{"compound": "Pd₃Si", "space_group": "Pm3̄m, cubic", "method": "LDA", "density of states within about 0.2 eV of the Fermi energy [states/eV per atom]": 0.291, "mean carrier speed at the Fermi energy [10⁵ m/s]": 2.315}
{"compound": "Cs₂CdPH", "space_group": "P2₁/m, monoclinic", "method": "r2SCAN", "crystallographic density Dx [g/cm^3]": 4.092, "⟨dNN⟩ [Å]": 2.540, "unit cell dimension a [Å]": 7.744, "b [Å]": 4.398, "c-axis length [Å]": 10.39, "cell angle beta (conventional cell) [deg]": 109.9}
{"compound": "NaBiTi₂O₆", "space_group": "R3, rhombohedral", "method": "LDA", "remark": "doubtful", "mh* (harmonic average over directions) [m0]": 2.334}
{"compound": "Hf6N6TeS2", "space_group": "P-31m", "method": "r2SCAN", "electron effective mass m* [m0]": 0.43}
{"compound": "VMnCo₆", "space_group": "P6̄m2, hexagonal", "method": "r2SCAN", "bulk elastic modulus [GPa]": 288}
{"compound": "Cs4In4As3P", "space_group": "P1", "method": "LDA", "remark": "doubtful", "mh* (harmonic average over directions) [m0]": 1.041}
{"compound": "3R-CuGaO₂", "system": "+1.5% uniaxial strain along [11-20], other dimensions held", "method": "HSE06", "computed minimum direct energy gap [eV]": 3.703, "E_strain [meV atom⁻¹]": 1.651, "axial stress under uniaxial loading (tensile positive) [GPa]": 3.615, "measured": "unstrained CuGaO2 (Pna21): band gap = 1.47 eV (powder, diffuse reflectance absorption edge)"}
{"compound": "Mo₃Ir₂NiSi₃", "space_group": "P3m1, trigonal", "method": "PET-OMat-S (machine-learned potential)", "isotropic shear modulus μ (Hill approximation) [GPa]": 31.55, "Young's modulus E in the Hill approximation [GPa]": 89.51, "elastic stiffness coefficient c11 [GPa]": 211.3, "elastic stiffness coefficient c12 [GPa]": 171.8, "elastic stiffness coefficient c13 [GPa]": 152.8, "elastic stiffness coefficient c33 [GPa]": 273.8}
{"compound": "SrCaLa₄O₈", "space_group": "Amm2, orthorhombic", "method": "r2SCAN", "remark": "doubtful", "mh* (harmonic average over directions) [m0]": 2.652}
{"compound": "Ni₄FeGa₅", "space_group": "P4/mmm, tetragonal", "method": "r2SCAN", "atomic volume [Å³ per atom]": 12}
{"compound": "Pt₂AuCu₂Pd₃", "space_group": "C2/m, monoclinic", "system": "+1.2% uniaxial strain along [010]", "method": "PBEsol", "density of states within about 0.2 eV of the Fermi energy [states/eV per atom]": 0.848, "E_strain [meV atom⁻¹]": 0.673, "axial stress under uniaxial loading (tensile positive) [GPa]": 1.492}
{"compound": "Pt₆GaGe", "space_group": "I4̄2m, tetragonal", "system": "+1.6% biaxial strain in the (001) plane", "method": "PBEsol", "density of states within about 0.2 eV of the Fermi energy [states/eV per atom]": 0.521, "E_strain [meV atom⁻¹]": 4.920, "avg. in-plane stress (+ = tension) [GPa]": 3.369}
{"compound": "Tl₂SnSe₃", "space_group": "P1̄, triclinic", "method": "optB88-vdW", "mh* (harmonic average over directions) [m0]": 0.346}
{"compound": "Ce₂IrRh₅B₂", "space_group": "I4/mmm, tetragonal", "method": "MACE-MPA-0 (machine-learned potential)", "isotropic shear modulus μ (Hill approximation) [GPa]": 59.26, "Young's modulus E in the Hill approximation [GPa]": 161.6, "elastic stiffness coefficient c11 [GPa]": 274.5, "elastic stiffness coefficient c12 [GPa]": 173.8, "elastic stiffness coefficient c13 [GPa]": 139.8, "elastic stiffness coefficient c33 [GPa]": 316.2}
{"compound": "Ir₂Ni", "space_group": "P3̄m1, trigonal", "system": "-1.5% biaxial strain in the (11-20) plane", "method": "PBEsol+SOC", "density of states within about 0.2 eV of the Fermi energy [states/eV per atom]": 1.268, "mean carrier speed at the Fermi energy [10⁵ m/s]": 3.790}
{"compound": "As₄SeO₇", "space_group": "P1̄, triclinic", "method": "rev-vdW-DF2", "remark": "doubtful", "electron effective mass m* [m0]": 1.32}